{"formula": "Cd₆Hg₂S₇Se", "sg": "P3m1, no. 156", "xc": "TASK", "hole mass (harmonic mean over directions) [m_e]": 0.495}
{"formula": "VFeSc₂O₆", "sg": "R3, no. 146", "xc": "PBEsol+DMFT", "largest lasting moment of a d shell in the paramagnet [μB]": 4.725, "largest instantaneous moment of a d shell [μB]": 4.753}
{"formula": "Zn₃Mn₂Hf", "sg": "P4/mmm, no. 123", "xc": "PBEsol", "remark": "not the ground state", "lowest optical phonon at the zone centre (negative if imaginary) [cm⁻¹]": 100.3}
{"formula": "RhGe2", "sg": "Fm-3m", "xc": "PET-MAD-S 1.6 (machine-learned potential)", "longitudinal speed of sound in a polycrystal [km/s]": 4.157, "transverse speed of sound in a polycrystal [km/s]": 1.239, "elastic Debye temperature [K]": 163.9}
{"formula": "ordered Sn₀.₅Ge₀.₄₃₇₅Si₀.₀₆₂₅", "sg": "P3m1, no. 156", "case": "ε_biax = +1% in the (112̄0) plane", "xc": "GFN1-xTB (tight binding)", "energy relative to the unstrained cell [meV/atom]": 1.284, "mean in-plane stress, positive in tension [GPa]": 0.836}
{"formula": "ZnNi₉Sb₂", "sg": "P4/mmm, no. 123", "xc": "r2SCAN", "formation energy [eV per atom]": -0.11}
{"formula": "zinc-blende Si₀.₅Ge₀.₅", "sg": "F4̄3m, no. 216", "case": "uniaxial [001] strain of -1.2%", "xc": "PBEsol", "volume [Å³ per atom]": 21.1}
{"formula": "Al₃Ga₃As₂Sb₄", "sg": "P3m1, no. 156", "case": "ε_biax = -1.6% in the (101̄0) plane", "xc": "r2SCAN", "energy relative to the unstrained cell [meV/atom]": 5.415, "mean in-plane stress, positive in tension [GPa]": -2.060}
{"formula": "TaK₂Br₆", "sg": "Fm3̄m, no. 225", "xc": "r2SCAN", "density [g/cm³]": 4.268, "mean distance to the nearest neighbour [Å]": 2.814, "lattice constant a [Å]": 10.47, "mean distance from the Br site to its first shell of neighbours [Å]": 2.560}
{"formula": "NiLa₂O₄", "sg": "Cmce, no. 64", "case": "at 10 GPa", "xc": "HSE06", "remark": "doubtful: the run may have ended in a false, metastable or unconverged electronic or spin state", "largest spin moment on one atom [μB]": 0.002, "expt.": "NiLa2O4 (Cmce) at ambient pressure: ordered moment 1.7 μB (for Ni, roughly, by neutron diffraction)"}
{"formula": "Al₃CrHg₂O₈", "sg": "R3̄m, no. 166", "xc": "PET-OMat-S (machine-learned potential)", "remark": "without LO-TO splitting", "highest zone-center phonon [cm⁻¹]": 709}
{"formula": "Al₁₀Cu₂MoW₃", "sg": "P4/mmm, no. 123", "xc": "HSE06", "computed band gap [eV]": 0.00}